DFT results

RbKGe2Cl6 (#4) by r2SCAN+rVV10 => mean atomic volume 27.8 A^3/atom
LaZnIn (P63mc) by r2SCAN meta-GGA => mean atomic volume 25.8 A^3/atom
NaNbSe2 (#187) by r2SCAN meta-GGA => mean atomic volume 20.6 A^3/atom [expt.: NaNbSe2 (P63/mmc): volume = 20.10 Å³/atom (diffraction)]
LiAlVO3 (#5) by r2SCAN meta-GGA => mean atomic volume 8.5 A^3/atom
Gd2C6P (#164) by r2SCAN meta-GGA => mean atomic volume 13.3 A^3/atom
LuNiPb (Pnma) by r2SCAN meta-GGA => mean atomic volume 20.1 A^3/atom
NaAgBr3 (#14) by r2SCAN meta-GGA => mean atomic volume 27.6 A^3/atom
Li3SnP2 (#164) by r2SCAN meta-GGA => mean atomic volume 16.1 A^3/atom
Li2ZrS3 (#12) by DFT (PBE) => mean atomic volume 18.1 A^3/atom
NaSr4Sb3O12 (#14) by r2SCAN meta-GGA => mean atomic volume 13.4 A^3/atom
KMnBr3 (#62) by r2SCAN+U+rVV10 => mean atomic volume 28.6 A^3/atom
Ti5S8 (#164) by r2SCAN meta-GGA => mean atomic volume 18.3 A^3/atom
Hf2MnIr (#166) by r2SCAN meta-GGA => mean atomic volume 17.5 A^3/atom
LiPdHg2Bi2 (#22) by DFT (PBE) => mean atomic volume 23.1 A^3/atom
EuPO3 (#14) by r2SCAN meta-GGA => mean atomic volume 15.1 A^3/atom
WOF2 (#46) by r2SCAN+rVV10 => mean atomic volume 14.0 A^3/atom
NOCl2 (#2) by r2SCAN+D3 => mean atomic volume 22.1 A^3/atom
Sr5Co2Fe2O11 (#41) by r2SCAN+U => mean atomic volume 13.4 A^3/atom
GdGa3 (#194) by r2SCAN meta-GGA => mean atomic volume 19.5 A^3/atom
BeB2N2 (#194) by r2SCAN meta-GGA => mean atomic volume 7.1 A^3/atom
Cs2AgGaBr6 (#123) by HSEsol => mean atomic volume 31.0 A^3/atom
Na3AuTe2 (R-3c) by r2SCAN meta-GGA => mean atomic volume 31.2 A^3/atom
Ca2BC2 (#139) by r2SCAN meta-GGA => mean atomic volume 15.4 A^3/atom
BaRhSi (#62) by optB86b-vdW => mean atomic volume 25.6 A^3/atom
BaMgIr2Si (#129) by DFT (PBE) => mean atomic volume 20.0 A^3/atom
CrO (#131) by r2SCAN meta-GGA => mean atomic volume 11.5 A^3/atom
LaBi2Te2F2 (#166) by r2SCAN+rVV10 => mean atomic volume 27.0 A^3/atom
Cu2Ni3O5 (#12) by PBE+U => mean atomic volume 10.0 A^3/atom
LiCoAlO4 (C2/c) by r2SCAN+U => mean atomic volume 9.0 A^3/atom
GdCl (P-3m1) by r2SCAN+rVV10 => mean atomic volume 28.2 A^3/atom
YCuTeS (#62) by r2SCAN+D4 => mean atomic volume 24.2 A^3/atom
Ti2O3Cl2 (#199) by r2SCAN meta-GGA => mean atomic volume 30.6 A^3/atom